DFT results

Task: estimate the PBEsol result for LiYS2 [I41/amd] (-1.6% biaxial strain in the (001) plane) (remark: without LO-TO splitting).
Answer: top zone-centre optical mode 323 1/cm

Task: estimate the PBEsol result for Ca3Ag2Ga [P4/mmm] (remark: without LO-TO splitting).
Answer: top zone-centre optical mode 179 1/cm

Q: What does PBEsol give for MgZn3S2Te2 [C2, #5] (remark: without LO-TO splitting)?
A: The top zone-centre optical mode is 349 1/cm.

Task: estimate the PBEsol result for rubidium hexachlorostannate [R-3, #148] (remark: without LO-TO splitting).
Answer: top zone-centre optical mode 300 1/cm
When Rb2SnCl6 (Fm-3m) is measured, the highest zone-centre phonon is 318.2 cm⁻¹ (single crystal, 295 K, Raman).

Task: estimate the GFN1-xTB (tight binding) result for Si2Ge3C [Imm2, #44] (-0.5% biaxial strain in the (001) plane) (remark: without LO-TO splitting).
Answer: top zone-centre optical mode 502 1/cm

Q: What does LDA give for Pb4SSe2Te [P4/mmm] (+0.5% biaxial strain in the (001) plane) (remark: without LO-TO splitting)?
A: The top zone-centre optical mode is 185 1/cm.

Task: estimate the HSE12 result for NiAs-type palladium monotelluride (+2.4% uniaxial strain along [1-100]) (remark: without LO-TO splitting).
Answer: top zone-centre optical mode 185 1/cm

Q: What does HSE06 give for HfTaNi4Si4 [Cmmm, #65] (at 20 GPa) (remark: without LO-TO splitting)?
A: The top zone-centre optical mode is 614 1/cm.

Task: estimate the PET-OMAD-S (machine-learned potential) result for GaAlP2 [R-3m, #166] (+3% biaxial strain in the (0001) plane) (remark: without LO-TO splitting).
Answer: top zone-centre optical mode 439 1/cm

Task: estimate the PBEsol result for palladium tetrafluoride [Fdd2, #43] (+2.4% biaxial strain in the (001) plane) (remark: without LO-TO splitting).
Answer: top zone-centre optical mode 657 1/cm

Task: estimate the HSE06 result for Ba2LiO3 [Immm, #71] (remark: without LO-TO splitting).
Answer: top zone-centre optical mode 404 1/cm

Task: estimate the SevenNet-l3i5 (machine-learned potential) result for EuPdGe3 [I4mm, #107] (remark: without LO-TO splitting).
Answer: top zone-centre optical mode 210 1/cm

Q: What does r2SCAN give for LaTiTaO6 [P-31c, #163] (-0.5% biaxial strain in the (0001) plane) (remark: without LO-TO splitting)?
A: The top zone-centre optical mode is 760 1/cm.

Task: estimate the optB88-vdW result for Cd2Hg2SeS2Te [Pm, #6] (+2% uniaxial strain along [010]) (remark: without LO-TO splitting).
Answer: top zone-centre optical mode 246 1/cm

Task: estimate the HSE06 result for In5Al3As8 [Cm, #8] (remark: without LO-TO splitting).
Answer: top zone-centre optical mode 357 1/cm

Task: estimate the PBEsol result for LiTaIrAl [F-43m, #216] (at 4 GPa) (remark: without LO-TO splitting).
Answer: top zone-centre optical mode 469 1/cm

Q: What does PET-MAD-S 1.6+D3(BJ) (machine-learned potential) give for sodium hydrogen sulfide [P2_1/m, #11] (remark: without LO-TO splitting)?
A: The top zone-centre optical mode is 2631 1/cm.

Task: estimate the SevenNet-l3i5 (machine-learned potential) result for Na2CuAs [Cmcm, #63] (+1% uniaxial strain along [001]) (remark: without LO-TO splitting).
Answer: top zone-centre optical mode 262 1/cm

Task: estimate the r2SCAN result for Sr6SnGeNF [F-43m, #216] (on the lattice of Sr6SnPbNF) (remark: without LO-TO splitting).
Answer: top zone-centre optical mode 380 1/cm

Task: estimate the r2SCAN result for Hg5S4Te [R3m, #160] (remark: without LO-TO splitting).
Answer: top zone-centre optical mode 276 1/cm

Q: What does rev-vdW-DF2 give for SrCaI4 [P2/m, #10] (remark: without LO-TO splitting)?
A: The top zone-centre optical mode is 189 1/cm.

Task: estimate the SG4 result for CdHfN2 [I4_1/amd, #141] (remark: without LO-TO splitting).
Answer: top zone-centre optical mode 528 1/cm

Q: What does r2SCAN give for In2Ga2PAs3 [R3m, #160] (+2% biaxial strain in the (10-10) plane) (remark: without LO-TO splitting)?
A: The top zone-centre optical mode is 316 1/cm.

Task: estimate the r2SCAN+D3(BJ) result for ZrTi2Se6 [P-3m1, #164] (-2.4% uniaxial strain along [1-100]) (remark: without LO-TO splitting).
Answer: top zone-centre optical mode 307 1/cm

Q: What does HISS give for TaPd [P4/nmm, #129] (+3% biaxial strain in the (001) plane, other dimensions held) (remark: without LO-TO splitting)?
A: The top zone-centre optical mode is 192 1/cm.

Q: What does r2SCAN give for B2NP [I-42d, #122] (at 1.5 GPa) (remark: without LO-TO splitting)?
A: The top zone-centre optical mode is 936 1/cm.

Q: What does r2SCAN give for BeZn3S4 [P3m1] (remark: without LO-TO splitting)?
A: The top zone-centre optical mode is 584 1/cm.

Q: What does PBEsol give for AlB3N4 [P-4m2, #115] (remark: without LO-TO splitting)?
A: The top zone-centre optical mode is 1159 1/cm.

Task: estimate the r2SCAN result for CrMo2Os6Si3 [Immm, #71] (on the lattice of CrMo2Fe6Si3) (remark: doubtful: it relaxed to a cell whose proportions differ from the given one's by over 8%; without LO-TO splitting).
Answer: top zone-centre optical mode 422 1/cm

Q: What does r2SCAN give for PtPd2Si4 [R-3m] (at 3 GPa) (remark: without LO-TO splitting)?
A: The top zone-centre optical mode is 350 1/cm.

Q: What does PET-OMAD-S (machine-learned potential) give for BaAg3Si [I4mm, #107] (remark: without LO-TO splitting)?
A: The top zone-centre optical mode is 271 1/cm.

Task: estimate the HSE06 result for Cs2SeI4 [I4/mmm] (remark: without LO-TO splitting).
Answer: top zone-centre optical mode 138 1/cm